Simulation summary

- tetragonal CsMg4Sb3 (P4/mmm), P = 2 GPa: MACE-MPA-0 (machine-learned potential) volume 30.6 Å³ per atom
- orthorhombic Ge2PbSn (Pmc21), biaxial ε∥ = -0.8%, (001) plane: PET-OMAD-S (machine-learned potential) volume 29.8 Å³ per atom
- monoclinic NiSi (C2/m): r2SCAN volume 12.4 Å³ per atom [experiment: NiSi (Pnma): volume 12.10 Å³/atom (diffraction)]
- rhombohedral AsLa2Te (R-3m): SevenNet-l3i5 (machine-learned potential) volume 32.3 Å³ per atom
- trigonal Cd3Hg3S2Se4 (P3m1): Stillinger-Weber (force field) volume 26.9 Å³ per atom
- orthorhombic Au6GaSiSr4 (Fmm2): SCAN+rVV10 volume 24.2 Å³ per atom
- tetragonal Mg2NiPd (P4/mmm): PBEsol volume 14.6 Å³ per atom
- tetragonal FeGeK2Te4 (I-42m): PBE0-1/3 volume 33.0 Å³ per atom
- monoclinic Hg4Mg2SSe5 (Cm), biaxial ε∥ = +1.5%, (100) plane: HSE06 volume 28.1 Å³ per atom
- tetragonal F2Fe2OPb2S2 (I4/mmm), biaxial ε∥ = -2%, (001) plane: PBEsol volume 15.4 Å³ per atom
- cubic MgMn4Sn (F-43m): HISS+SOC volume 13.4 Å³ per atom
- triclinic AsIn6N2P2Sb (P1): r2SCAN volume 23.5 Å³ per atom
- ZrZn2Si (P4/mmm): HSE06 volume 15.9 Å³ per atom
- Al3B2As5 (Imm2): r2SCANh volume 18.8 Å³ per atom
- rhombohedral Cr3MoNb2 (R-3m), biaxial ε∥ = +0.5%, (0001) plane: HSE06 volume 14.5 Å³ per atom
- BiCu2Sn4 (R-3m): r2SCAN volume 24.0 Å³ per atom
- tetragonal CaGa2Se4 (P-42m): HISS volume 28.8 Å³ per atom [experiment: CaGa2Se4 (Fddd): volume 25.00 Å³/atom (diffraction)]
- monoclinic Pb2SSe (C2/m): MACE-MPA-0 (machine-learned potential) volume 28.7 Å³ per atom
- Ir2Ni (P-3m1), +2% uniaxial strain along [11-20]: r2SCAN volume 13.3 Å³ per atom
- tetragonal MgS2Zn (I-42d): PBEsol volume 20.8 Å³ per atom
- tetragonal BeCl4Cu2 (I-42m), P = 4 GPa: HSE03 volume 18.8 Å³ per atom
- orthorhombic AgClCs2 (Cmcm): r2SCAN volume 44.7 Å³ per atom
- TaWTi2C4 (R3m): HSE06 volume 10.3 Å³ per atom
- tetragonal As2CsMg4P (P4/mmm), biaxial ε∥ = +1%, (100) plane: PBEsol volume 26.1 Å³ per atom